First-principles data

Within HSE, Ti2RuNiBi2 [I-42d] (-0.8% biaxial strain in the (001) plane) is found to have a calculated E$_{g}$^dir of 0.870 eV, a directional harmonic mean hole mass ⟨1/m$_{h}$*⟩⁻¹ of 0.508 m_e, an E(ε) − E(0) of 1.769 meV/atom and a ⟨σ$_{∥}$⟩ (tension positive) of -1.886 GPa.

RbAlSe$_{2}$O$_{8}$ [#164] (at 12 GPa) was studied in TASK, where its calculated E$_{g}$^dir equals 5.267 eV.

Ta$_{3}$PdSi$_{3}$ [#12] was studied in MACE-MPA-0 (machine-learned potential), where its lowest q = 0 optical phonon frequency ν$_{opt}$ (minus sign if imaginary) equals 64.93 1/cm.

MgCuZn$_{2}$O$_{4}$ [#121] (at 6 GPa) was studied in BEEF-vdW, where its mean atomic volume equals 11.9 Å3/atom.

Within rVV10, Ge$_{6}$H$_{22}$N$_{2}$O$_{6}$P$_{2}$ [#14] (remark: doubtful) is found to have a directional harmonic mean hole mass ⟨1/m$_{h}$*⟩⁻¹ of 5.476 m_e.

Within HSEsol, Al2Cu3 [R-3m] is found to have a calculated E$_{gap}$ of 0.00 eV. Experiment gives Al2Cu3 (δ) a band gap of 0 eV (metallic, no gap).

chromium diphosphide (CrP$_{2}$) [#194] was studied in GGA-PBEsol, where its formation energy per atom equals -0.42 eV atom⁻¹.

Within HSE, In$_{3}$AsSb$_{2}$ [#8] (remark: doubtful: it includes the strain energy of another functional's geometry) is found to have a formation energy per atom of 0.00 eV atom⁻¹.

elpasolite Cs$_{2}$LiLaI$_{6}$ was studied in GGA-PBEsol, where its formation energy per atom equals -1.66 eV atom⁻¹.

Within r²SCAN, RbAgSiCl$_{6}$ [#149] (at 4 GPa) is found to have a strong-absorption onset (α = 10 μm⁻¹) of 5.519 eV, a 589 nm reflectivity of 8.843 %, a refractive index at 589 nm of 1.847, a k (589 nm) of 0.000, a refractive index at 193 nm of 2.246 and a k (193 nm) of 0.307.

Within r²SCAN, TiRh2Al5 [Cm] (+0.8% uniaxial strain along [001]) is found to have a longest Ti bond length in the first coordination shell of 3.376 angstrom and a mean lateral strain ε$_{lat}$ of -0.270 %.

Pt2TaTe6 [C2/m] was studied in rev-vdW-DF2, where its D(E) averaged from about 0.2 eV below to about 0.2 eV above E$_{F}$ equals 0.673 states/eV per atom.

NiPt [#38] (+1% uniaxial strain along [001], other dimensions held) was studied in r²SCAN, where its 589 nm reflectivity equals 67.64 %, its refractive index at 589 nm equals 2.569, its k (589 nm) equals 4.361, its refractive index at 193 nm equals 1.297 and its k (193 nm) equals 1.610.

Within rVV10, C$_{28}$H$_{12}$F$_{4}$N$_{4}$O$_{2}$S$_{2}$ [#2] (at 2 GPa) is found to have a mean atomic volume of 10.0 Å3/atom. As measured, C28H12F4N4O2S2 (P-1) at ambient pressure has a volume of 11.58 Å³/atom (298 K, diffraction).

Within HSE, B2PAs [I-42d] (+0.8% uniaxial strain along [001]) is found to have a calculated E$_{gap}$ of 1.88 eV.

CsKReBr$_{6}$ [#216] was studied in GGA-PBEsol (remark: not the ground state), where its directional harmonic mean hole mass ⟨1/m$_{h}$*⟩⁻¹ equals 1.782 m_e, its VRH shear modulus G equals 6.66 GPa, its E$_{VRH}$ equals 16.96 GPa, its elastic stiffness coefficient c$_{11}$ equals 19.22 GPa, its elastic stiffness coefficient c$_{12}$ equals 9.17 GPa and its elastic stiffness coefficient c$_{44}$ equals 8.04 GPa.

Sn$_{2}$C$_{5}$Si [#25] was studied in r2SCAN+rVV10, where its D(E) averaged from about 0.2 eV below to about 0.2 eV above E$_{F}$ equals 0.229 states/eV per atom.

Within HSE12, ordered VMn$_{2}$Ge$_{0.5}$Si$_{0.5}$ [#123] is found to have a mean atomic volume of 11.2 Å3/atom.

Within LDA, Pt$_{5}$Ga$_{3}$ [#55] (remark: doubtful: it includes the strain energy of another functional's geometry) is found to have a formation energy per atom of -0.57 eV atom⁻¹.

Within r²SCAN, ordered Zr$_{0.5}$Ti$_{1.5}$B [#2] is found to have a mean atomic volume of 14.0 Å3/atom.

Sc3CoGa [P63/mmc] was studied in GGA-PBEsol, where its mean atomic volume equals 19.1 Å3/atom.

SnAt$_{2}$ [#186] was studied in GAM, where its average electron effective mass equals 0.19 m_e.

Within BKS (force field), SiO2 [I41/amd] is found to have a relative energy vs. the Pa$\bar{3}$ polymorph of -508.0 meV/atom.

Within GGA-PBEsol, LiNbIrGa [#216] is found to have a formation energy per atom of -0.58 eV atom⁻¹.